First-principles data

hybrid DFT (HSE06) gives KMoF4 (space group C2/m) a computed band gap Eg of 3.7 eV.
r²SCAN+rVV10 predicts that Zn(OH)F (zinc hydroxyfluoride) (space group P3m1, No. 156) has a computed smallest valence-to-conduction band separation at the same k-point of 3.55 eV.
DFT (r2SCAN) predicts that Ba3Rh5Ir (space group P-3m1, No. 164) has a volumetric mass density of 10.18 g/cc, an E_coh of 4.65 eV/atom and a Fermi-level density of states of 0.81 per eV per atom.
DFT (r2SCAN) predicts that MnRhZn (space group P4/mmm, No. 123) has a magnetic moment of 0.0 Bohr magnetons per atom.
hybrid DFT (HSE06) gives CaSnP2Se6 (space group P21, No. 4) a computed smallest valence-to-conduction band separation at the same k-point of 2.50 eV.
DFT (r2SCAN) predicts that double perovskite Ba2MgMoO6 has an oxidative decomposition voltage relative to magnesium metal of 3.04 V, a reductive stability limit versus magnesium metal of 0.98 V, a specific capacity for magnesium removal in the first oxidation step of 109 mAh/g, a theoretical Mg capacity of the first reduction plateau of 328 mAh/g and a width of the electrochemical stability window vs. Mg of 2.06 V.
DFT (r2SCAN) gives Ba2WO5 (space group Pnma) a computed band gap Eg of 3.2 eV. Experiment gives it a band gap of 3.9 eV (powder, UV-vis diffuse reflectance).
DFT (r2SCAN) gives MnFeCo2 (space group P4/mmm, No. 123) a volumetric mass density of 8.22 g/cc, an E_coh of 4.54 eV/atom and a Fermi-level density of states of 0.47 per eV per atom.